Simulation summary

Formula; Space group; System; lab value; Method; Volume [Å^3/atom]
SrIBr (strontium bromoiodide); P4/nmm; P = 1 GPa; -; PBE+D3; 37.2
Heusler FeCo2In; Fm-3m; -; volume = 11.67 Å³/atom (diffraction); revPBE; 13.6
ZnMn2Se4; Fd-3m; -; -; CHGNet 0.3.0 (machine-learned potential); 21.9
Pb2SnSe3; P-3m1; -; -; MACE-MPA-0 (machine-learned potential); 29.4
rutile NbO2; P42/mnm; at 8 GPa; NbO2 (I41/a) at ambient pressure: volume = 11.69 Å³/atom (diffraction); DFT-PBEsol; 11.3
cubic strontium titanium oxide; -; -; volume = 11.85 Å³/atom (diffraction); DFT-PBEsol; 11.9
Ti2Ni2GeSi; P21/m; -1% (010) biaxial strain; -; DFT-PBEsol; 13.0
orthorhombic barium titanium oxide; -; +2.4% (100) biaxial strain; unstrained BaTiO3 (Amm2): volume = 12.85 Å³/atom (diffraction); revPBE; 14.3
NiCu3As2; P-4m2; -; -; WC; 13.6
YTi3N4; Pm-3m; -; -; DFT-PBE; 10.9
CoCu; Fd-3m; -; -; MEAM (force field); 11.6
L12 NaPb3; -; -; volume = 29.13 Å³/atom (diffraction); MACE-MPA-0 (machine-learned potential); 29.8
Sn2S3Se; Pmc21; -; -; PBE+D3(BJ); 23.4
InN (indium mononitride); -; -; volume = 15.39 Å³/atom (diffraction); DFT-PBEsol; 15.5
AuReO4; I41/a; -; -; DFT-PBEsol; 13.6
Cs2Al2SO3; R-3m; -; -; DFT (LDA); 19.6
InGaS2; P63mc; -; -; r²SCAN+rVV10; 23.9
TiMoVN3; Imm2; P = 9 GPa; -; DFT-r2SCAN; 9.2
V3CrO8; Cmmm; -; -; DFT-PBEsol; 9.6
GeSi5; P2/m; P = 3 GPa; -; DFT-r2SCAN; 19.9
FeNi4; C2/m; uniaxial [100] strain of +1.6%; -; EAM (force field); 10.7
Ba3V3Tl2; P63/mmc; -; -; DFT-PBE; 32.0
ScCu2; I4/mmm; at 5 GPa; -; DFT-PBEsol; 14.0
CuPt; P4/mmm; P = 3 GPa; -; MEAM (force field); 13.3